{"compound": "ordered Ge₀.₂₅Si₀.₇₅O₂", "space_group": "C2/m", "method": "optB88-vdW", "volume [Å³/atom]": 8}
{"compound": "MgCd2STe2", "space_group": "P3m1", "method": "DFT-LDA", "volume [Å³/atom]": 30}
{"compound": "D019 Ti₃In", "method": "r2SCAN+SOC", "volume [Å³/atom]": 18}
{"compound": "Hf2 O8 Si1 Zr1", "space_group": "I4̄2m", "method": "r2SCAN meta-GGA", "volume [Å³/atom]": 11}
{"compound": "Ba2LaNbO6", "space_group": "C2/m", "method": "HSE06 hybrid DFT", "volume [Å³/atom]": 16, "experimental value": "volume = 16.10 Å³/atom (diffraction)"}
{"compound": "AgCu2AuSn2", "space_group": "I4mm", "method": "DFT (PBEsol)", "volume [Å³/atom]": 18}
{"compound": "Au4 Ca1 Sr1 Y2 Zn4", "space_group": "C2/m", "method": "DFT (PBEsol)", "volume [Å³/atom]": 22}
{"compound": "Rb2SnCd2Te4", "space_group": "C2/m", "method": "HSE06 hybrid DFT", "volume [Å³/atom]": 37}